CdCsSe3Y (space group No. 63)
functional: r2SCANh
cell volume per atom: 32 Å^3/atom
lab value: volume 30.91 Å³/atom (153 K, diffraction)

orthoferrosilite (ferrous metasilicate)
functional: HSEsol
calculated minimum vertical gap between the valence and conduction bands: 3.07 eV

chalcopyrite copper gallium sulfide
functional: revTPSS
a-axis length: 5.333 Å
unit-cell parameter c: 10.549 Å
lab value: a = 5.35, c = 10.46 Å (chalcopyrite, 298 K)

MnSiO3 (space group P21/c)
functional: LAK
Mn spin moment: 4.23 Bohr magnetons

rubidium hexaiodotellurate (space group No. 225), on the r2SCAN+rVV10 structure
functional: HLE17
calculated minimum vertical gap between the valence and conduction bands: 1.80 eV

kotoite-type nickel orthoborate
functional: revPBE
remark: in its own antiferromagnetic order
magnetization M: 0.0 μB per atom

sodium hexatitanate (space group No. 12)
functional: HSE06+D3
a-axis length: 14.884 Å
lattice parameter b: 3.698 Å
unit-cell parameter c: 9.107 Å
β: 98.77 deg

α-SnS (space group Pnma)
functional: DFT (LDA)
a-axis length: 10.973 Å
lattice parameter b: 3.952 Å
unit-cell parameter c: 4.188 Å
lab value: a = 11.188, b = 3.977, c = 4.318 Å (295 K, powder XRD, on the paper's own axes)